formula; space group; method; remark; E_form [eV per atom]; experiment
Pd4Si; #65; DFT-LDA; -; -0.5; -
In3Ir2Ti3; #189; DFT-LDA; -; -0.6; -
KBSiS4; I-4; DFT (r2SCAN); -; -0.8; -
PbSn2Si; #122; r²SCAN+SOC; -; 0.2; -
MgSe; #136; DFT-LDA; -; -1.1; MgSe (phase not stated): formation enthalpy = -272.9 kJ/mol
Pt2Rb3KH4; #115; DFT (r2SCAN); -; -0.4; -
Li2Ga2Se3Te; C2; LAK; doubtful: it includes the strain energy of another functional's geometry; -1.0; -
Pd2HfSi2; #139; PET-OMAD-S (machine-learned potential); -; -0.8; -
PdK2S2; #36; DFT (PBEsol); -; -0.9; -
LiBS2; I-42d; DFT (r2SCAN); -; -0.9; -
ZnAg5; #47; r²SCAN+SOC; doubtful: it includes the strain energy of another functional's geometry; 0.0; -
GaIn2YN4; #111; DFT (r2SCAN); -; -0.5; -
AlW; #227; optB88-vdW; doubtful: it includes the strain energy of another functional's geometry; 0.0; -
Cd2Hg2Se3S; C2; WC; doubtful: it includes the strain energy of another functional's geometry; -0.4; -
Ge2SeTe; #25; DFT (PBEsol); -; -0.1; -
In2ScSbTe6; #6; rev-vdW-DF2; doubtful: it includes the strain energy of another functional's geometry; -0.5; -
Al5AgNi4; #123; r²SCAN+rVV10; -; -0.5; -
SnGeSSe; Pmmn; DFT-LDA; -; -0.4; -
PtGe; #129; DFT (PBEsol); -; -0.4; PtGe (Pnma): formation enthalpy = -90.79 kJ/mol (direct synthesis calorimetry)
K2SbBr5; #5; optB88-vdW; doubtful: it includes the strain energy of another functional's geometry; -1.4; -
FeTlS2; #12; hybrid DFT (HSE06); "not the ground state; doubtful: it relaxed to a cell whose proportions differ from the given one's by over 8%"; 0.0; -
BeCsAs; #129; DFT (r2SCAN); -; -0.4; -
Ca3MgN; Pm-3m; SOGGA; -; -0.5; -
NaBeAs; P-6m2; RPA@r²SCAN; -; -0.5; -